Simulation summary

PBE run on HfTi2SiO8 (space group Pmmm, #47), at the lattice parameters of HfTi2GeO8 finished: calculated minimum direct energy gap = 1.241 eV
PBE run on CsAgF2 (space group P4/mmm, #123) finished: calculated minimum direct energy gap = 1.873 eV
SevenNet-l3i5 (machine-learned potential) run on 3C-silicon carbide (space group F-43m, #216) (remark: without LO-TO splitting) finished: ω_max(Γ) = 694 cm-1 [expt.: highest zone-centre phonon = 797.5 cm⁻¹ (3C (zinc blende), 292 K, FTIR reflectance)]
PBEsol run on tungsten disulfide (WS2), 2D form, +0.75% equibiaxial in-plane strain (remark: without LO-TO splitting) finished: ω_max(Γ) = 435 cm-1
PBEsol run on Rb2AgSbBr6 (space group Fm-3m, #225) finished: formation energy per atom = -1.17 eV per atom
PBE run on A-gadolinia finished: lattice parameter along the a axis = 3.743 angstrom, unit-cell parameter c = 5.961 angstrom, mass per unit volume = 8.321 g cm⁻³, mean nearest-neighbour (NN) spacing = 2.326 angstrom [expt.: Gd2O3 (phase not stated): density = 7.41 g/cm³ (theoretical (fully dense))]
PET-OMAD-S (machine-learned potential) run on ZrTiO4 (space group I-4m2), -1.2% uniaxial strain along [110] finished: energy difference ΔE with respect to the unstrained lattice = 0.731 meV/atom, uniaxial tensile stress (negative in compression) = -1.538 GPa
r2SCAN+rVV10 run on ReSTe (space group R3m, #160), under an applied pressure of 6 GPa finished: electronic density of states near the Fermi level (within about 0.2 eV) = 0.643 states/eV per atom, Fermi velocity averaged over the Fermi surface = 3.816 10⁵ m/s